Simulation summary

LDA run on PdNiSi in P31m, Ga incorporated on the Si sublattice (next to 3 Ni and 6 Pd), 1 in 9 finished: substitution energy = 0.5 eV
r²SCAN run on YInN₂ in P4/mmm finished: volume = 14 Å³/atom
GGA-PBE run on orthorhombic perovskite SrSnO₃ in Pnma, (0 0 1)-oriented surface, 5.8 Å film finished: mean distance to the nearest neighbour = 2.090 Å, distance between the film's outermost nuclei = 4.911 Å, shortest distance between two atoms = 1.957 Å
r²SCAN run on HfS3 in P21/m, sheet, 2 layers finished: ionization energy = 6.2 eV
GGA-PBE run on Ag₂In in R3̄m, (112̄0)-oriented surface, 4.7 Å film finished: density of states within about 0.2 eV of the Fermi level = 0.522 states/eV per atom
GGA-PBEsol run on La₂YLuO₆ in P3m1, neutral missing O atom (next to 3 La and 1 Y), 30-atom cell finished: mean outward shift of the defect site's first shell of neighbours = 0.004 Å, largest shift of a host atom = 0.106 Å
HSE06@PBE run on Al₅PAs₃Sb in Cm finished: theoretical band gap = 1.4 eV
GGA-PBE run on B33 ZrNi in Cmcm finished: volume = 17 Å³/atom; vs measured: volume = 16.65 Å³/atom (diffraction)
r²SCAN run on AlBiO₃ in R3̄, (112̄0)-oriented surface, 10.1 Å film finished: electron affinity = 3.0 eV
GGA-PBE run on NaCl-type HoN (remark: doubtful) finished: density of states within about 0.2 eV of the Fermi level = 2.447 states/eV per atom, spin polarisation near the Fermi level = -97.52 %
rev-vdW-DF2 run on α-GeS, nanosheet, 2 layers finished: theoretical band gap = 1.4 eV; vs measured: GeS (Pnma): band gap = 1.6 eV (nanostructure, 60 layers, absorption edge)
GGA-PBE run on CuPt-type InAlP₂ finished: energy of formation = -0.4 eV/atom
GGA-PBEsol run on CaMg₂Bi₂ in P3̄m1, (0001)-oriented surface, 7.6 Å film finished: ionization energy = 3.9 eV
GGA-PBEsol run on cubic Cs₂AgBiI₆ finished: energy of formation = -1.0 eV/atom
GGA-PBEsol run on GeSi₁₁ in Cm finished: lattice constant a = 14.34 Å, lattice constant b = 3.848 Å, lattice constant c = 9.202 Å
MACE-MPA-0+D3(BJ) (machine-learned potential) run on In3SbAs2 in Cmc21 finished: transverse speed of sound in a polycrystal = 1.849 km/s, elastic Debye temperature = 197.6 K